Compound & Space group & System & experiment & Functional & Remark & Result \\
\hline
rhombohedral cadmium metastannate & - & - & - & MACE-MPA-0 (machine-learned potential) & - & volume 14 Å³ per atom \\
monoclinic ZnMnTe$_2$ & Cm & - & - & DFT-LDA & - & largest spin moment on one atom 4.482 μB \\
hexagonal MoNbN$_2$ & P$\bar{6}$m2 & - & - & MACE-MPA-0 (machine-learned potential) & - & volume 10 Å³ per atom \\
monoclinic manganese thiophosphate & C2/m & uniaxial [010] strain of -1.5% & - & DFT-LDA & - & mean electron effective mass 1.44 electron masses \\
TiO & P42/mmc & at 10 GPa & TiO (Fm-3m) at ambient pressure: volume = 9.89 Å³/atom (diffraction) & GGA-PBEsol & - & volume 12 Å³ per atom \\
trigonal PbSiBi$_2$ & P3m1 & - & - & PET-MAD-S 1.6 (machine-learned potential) & - & elastic constant C11 34.08 GPa; elastic constant C12 42.78 GPa; elastic constant C13 22.19 GPa; elastic constant C33 33.12 GPa; elastic constant C44 6.97 GPa \\
LiLuO2 & R-3m & - & - & MACE-MPA-0 (machine-learned potential) & without LO-TO splitting & highest zone-center phonon frequency 506 cm⁻¹ \\
Al5PAs2Sb2 & Cm & +1.2% uniaxial strain along [001] & - & PBE+D3(BJ) & doubtful & hole mass (harmonic mean over directions) 0.337 m_e \\
Be12Cr & I4/mmm & - & - & GGA-PBEsol & - & density of states within about 0.4 eV of the Fermi level 0.216 states/eV per atom; spin polarisation near the Fermi level -2.51 %; largest spin moment on one atom 1.581 μB \\
tetragonal PbMgO$_2$ & P4mm & - & - & GGA-PBEsol & doubtful: it includes the strain energy of another functional's geometry & formation energy -1.7 eV per atom \\
VTaSnS$_6$ & - & 2D sheet & - & r2SCAN meta-GGA & - & density of states within about 0.2 eV of the Fermi level 0.417 states/eV per atom; spin polarisation near the Fermi level 48.66 %; largest spin moment on one atom 1.490 μB \\
CrFeCoCu & F-43m & - & - & GGA-PBEsol & doubtful & density of states within about 0.2 eV of the Fermi level 1.664 states/eV per atom; mean Fermi velocity 0.999 10⁵ m/s; spin polarisation near the Fermi level 42.37 % \\